Benchmark for NaBa2Cu3S5 (C2/m)

Volume. Calculations give 20.94 Å³/atom with vdW-DF3-opt2, 21.41 Å³/atom with r2SCAN0, 22.66 Å³/atom with RPBE, 20.72 Å³/atom with HSEsol, 22.77 Å³/atom with B3LYP, 22.4 Å³/atom with revPBE, 21.37 Å³/atom with r2SCANh, 21.54 Å³/atom with HSE, 19.75 Å³/atom with LDA, 21.66 Å³/atom with GGA-PBE, 20.47 Å³/atom with GGA-PBEsol, 21.51 Å³/atom with PBE0, 21.44 Å³/atom with optB88-vdW and 21.34 Å³/atom with r²SCAN. Measurements give 21.12 Å³/atom (150 K, diffraction).